First-principles data

Q: What does DFT-PBEsol give for La$_2$Co$_3$ [No. 64]?
A: The lattice constant a is 4.710 Å, the lattice constant b is 10.12 Å, the lattice constant c is 7.584 Å, the density is 8.348 g/cm³, the mean distance to the nearest neighbour is 2.578 Å and the shortest distance from Co to its first shell of neighbours is 2.355 Å.
Experiment gives La2Co3 (Cmce) a = 4.853, b = 10.35, c = 7.801 Å (on the paper's own axes).

Q: What does DFT-PBE give for Ga$_2$Al$_2$SbAs$_3$ [No. 8]?
A: The lattice constant a is 13.74 Å, the lattice constant b is 4.143 Å, the lattice constant c is 7.173 Å, the density is 4.461 g/cm³, the mean distance to the nearest neighbour is 2.507 Å and the β of the conventional cell is 100.0 °.

Q: What does PBE+D3(BJ) give for tetragonal Bi$_2$Pd (-1.2% uniaxial strain along [110])?
A: The lattice constant a is 3.362 Å, the lattice constant c is 12.74 Å, the density is 12.10 g/cm³, the mean distance to the nearest neighbour is 2.950 Å, the shortest distance from Bi to its first shell of neighbours is 2.950 Å and the longest distance from Bi to its first shell of neighbours is 2.982 Å.
In the lab, unstrained Bi2Pd (tetragonal beta phase, I4/mmm) shows a = 3.369, c = 12.98 Å (single crystal, X-ray diffraction). In the lab, unstrained Bi2Pd (β, I4/mmm) shows a density of 11.87 g/cm³ (X-ray density).

Q: What does r2SCAN+rVV10 give for CuSn3O4 [P4mm] (+1% biaxial strain in the (001) plane)?
A: The lattice constant a is 3.841 Å, the lattice constant c is 8.904 Å, the density is 6.115 g/cm³, the mean distance to the nearest neighbour is 2.125 Å, the shortest distance from Cu to its first shell of neighbours is 1.949 Å and the longest distance from Cu to its first shell of neighbours is 1.949 Å.